1. AgGaTe2 [I-42d]: DFT-HSE06 computed minimum direct band gap 1.24 eV [expt.: band gap 1.32 eV]
2. beta-lithium gallate: DFT-HSE06 computed minimum direct band gap 5.12 eV [expt.: band gap 5.6 eV (powder, optical band gap)]
3. SnSiS3 [Pnma]: DFT-HSE06 computed minimum direct band gap 2.32 eV
4. BaFeH7La [No. 216]: DFT-HSE06 computed minimum direct band gap 2.27 eV
5. TiSe3 [P21/m]: r2SCAN+rVV10 computed minimum direct band gap 0.24 eV
6. Te2TlY [No. 164]: r2SCAN+rVV10 computed minimum direct band gap 1.69 eV
7. AsCdS3Tl [No. 31]: DFT-HSE06 computed minimum direct band gap 2.40 eV
8. AlBaPo5ScSr [No. 36]: DFT-HSE06 computed minimum direct band gap 1.31 eV
9. Ca2CuCd2P3 [P63/mmc]: DFT-HSE06 computed minimum direct band gap 1.49 eV
10. RaUO4 [R-3m]: DFT-HSE06 computed minimum direct band gap 3.62 eV
11. CsBO2 (cesium metaborate) [No. 36]: DFT-HSE06 computed minimum direct band gap 5.57 eV
12. SrTiO3 (strontium titanate) [No. 63]: DFT-HSE06 computed minimum direct band gap 3.49 eV [expt.: SrTiO3 (cubic perovskite, Pm-3m): smallest direct gap 3.75 eV (Γ-Γ)]
13. delafossite CuO2Y [No. 166]: DFT-HSE06 computed minimum direct band gap 4.01 eV
14. Ca3Sc2Si3O12 [Ia-3d]: r2SCAN+rVV10 computed minimum direct band gap 4.77 eV
15. PbFCl-type barium fluorochloride: vdW-DF-cx computed minimum direct band gap 5.35 eV
16. chalcopyrite zinc silicon arsenide [No. 122]: DFT-HSE06 computed minimum direct band gap 1.78 eV, theoretical density 4.66 g/cm³, decomposition energy (negative if stable) -101 meV per atom [expt.: smallest direct gap 2.13 eV (300 K, A transition, electroreflectance), density 4.7 g/cm³ (chalcopyrite)]